DFT results

r²SCAN+U predicts that the scandium chromium oxide ScCrO₃ (Pnma, no. 62) has a volume of 10.0 Å³ per atom.
r²SCAN+rVV10 predicts that the lead titanium oxide Pb₂Ti₃O₈ (C2/m, no. 12) has a volume of 13.6 Å³ per atom.
r²SCAN+rVV10 predicts that the magnesium mercury iron selenide Mg₃Hg₁₂FeSe₁₆ (I4̄3m, no. 217) has a volume of 28.0 Å³ per atom.
r2SCAN predicts that the erbium platinum silicide ErPt₂Si (Pnma, no. 62) has a volume of 17.1 Å³ per atom.
When ScPd (Pm-3m) is measured, the volume is 17.69 Å³/atom (diffraction). r2SCAN gives B2 ScPd (spin-paired calculation) a volume of 17.9 Å³ per atom.
r2SCAN gives the zirconium tin selenide ZrSnSe₄ (P3̄m1, no. 164) a volume of 27.3 Å³ per atom.
In experiments on PdGe (Pnma), the volume is 15.75 Å³/atom (diffraction). r2SCAN predicts that MnP-type PdGe (Pnma, no. 62) has a volume of 16.1 Å³ per atom.
r2SCAN predicts that the Cu-Zn-Al compound Cu₂ZnAl (Pmm2, no. 25) has a volume of 12.8 Å³ per atom.
In the lab, HgIn (R-3m) shows a volume of 24.12 Å³/atom (diffraction). r²SCAN+rVV10 gives the Hg-In compound HgIn (R3̄m, no. 166) a volume of 24.9 Å³ per atom.
Experimentally, KErTe2 (R-3m) has a volume of 34.06 Å³/atom (diffraction). r²SCAN+rVV10 predicts that the potassium erbium telluride KErTe₂ (R3̄m, no. 166) has a volume of 34.2 Å³ per atom.
r2SCAN gives the Hf-Ni-Bi compound Hf₄NiBi₂ (I4/mcm, no. 140) a volume of 22.3 Å³ per atom.
r²SCAN+U predicts that the lithium titanium vanadium oxide LiTi₄VO₈ (C2/m, no. 12) has a volume of 11.0 Å³ per atom.
r²SCAN+D4 predicts that Bi2Ge2Te5 (P3m1) (no spin) has a volume of 31.3 Å³ per atom.
PBEsol gives the iron aluminum silicide Fe₅AlSi₄ (P4/mmm, no. 123) a volume of 10.4 Å³ per atom.
r²SCAN+rVV10 predicts that the lanthanum zirconium nitride La₂ZrN (Immm, no. 71) has a volume of 25.8 Å³ per atom.
r2SCAN predicts that Ti4SnSb (P-6m2) has a volume of 18.2 Å³ per atom.